DFT results

formula  space group  system  theory  result  experiment
rhombohedral Ca$_{3}$LaTa$_{3}$O$_{12}$  R3m, rhombohedral  -  SevenNet-0 (machine-learned potential)  minimum optical phonon frequency ω$_{min}$ at the Γ point (imaginary modes negative) -193.7 cm^-1  -
trigonal ZrS$_{2}$  P$\bar{3}$m1, trigonal  on the lattice of TiS2  r2SCAN+rVV10  minimum optical phonon frequency ω$_{min}$ at the Γ point (imaginary modes negative) 164.6 cm^-1  -
cubic BAs  F-43m  +3.38% shear strain between [001] and [110]  DFT (PBEsol)  minimum optical phonon frequency ω$_{min}$ at the Γ point (imaginary modes negative) 675.9 cm^-1; mean clamped-ion dielectric constant 9.911; static refractive index n(0) averaged over directions 3.148  unstrained BAs (F-43m): refractive index = 3.29 (at 657 nm, Fabry-Perot interference)
trigonal In$_{2}$GaPAs$_{2}$  P3m1, trigonal  -  PET-OMat-S (machine-learned potential)  minimum optical phonon frequency ω$_{min}$ at the Γ point (imaginary modes negative) 40.63 cm^-1  -